Calculated properties

r2SCAN+U gives monoclinic Ag1 Fe1 Mo2 O8 [P2/c] an energy of formation of -1.7 eV per atom. rev-vdW-DF2 predicts that KRuAs [P4/nmm] has an energy of formation of -0.4 eV per atom. r2SCANh gives wolframite InTaO4 an energy of formation of -2.6 eV per atom. r2SCAN predicts that cubic B1 Hf1 Rh3 [Pm-3m] has an energy of formation of -0.8 eV per atom. r2SCAN+U gives monoclinic Ir1 O5 V1 [C2/c] an energy of formation of -1.5 eV per atom. r2SCAN gives cubic Hf1 W1 [Pm-3m] an energy of formation of 0.2 eV per atom. r2SCAN predicts that monoclinic Mg1 O9 Ti4 [C2/m] has an energy of formation of -3.2 eV per atom. r2SCAN+rVV10 predicts that monoclinic Cd1 Hg2 S3 [Cc] has an energy of formation of -0.4 eV per atom. r2SCAN gives SrAlGeF [P3m1] an energy of formation of -1.8 eV per atom. r2SCAN predicts that tetragonal Cu4 O3 [I41/amd] has an energy of formation of -0.6 eV per atom. r2SCAN+rVV10 gives orthorhombic Ag4 Zn2 Zr3 [Cccm] an energy of formation of -0.2 eV per atom. r2SCAN+rVV10 gives chalcopyrite MgSnP2 an energy of formation of -0.4 eV per atom. r2SCAN gives ZrCu7Al5 [Imm2] an energy of formation of -0.3 eV per atom. r2SCAN gives orthorhombic Al1 Ca1 Gd1 O4 [Aem2] an energy of formation of -3.5 eV per atom. r2SCAN+rVV10 predicts that 1T-ZrSe2 [P-3m1] has an energy of formation of -1.6 eV per atom. r2SCAN gives monoclinic La2 O7 Sn2 [P21/c] an energy of formation of -2.6 eV per atom. In the lab, La2 O7 Sn2 (Fd-3m) shows a formation enthalpy of -3091 kJ/mol (drop solution calorimetry with the oxides' enthalpies).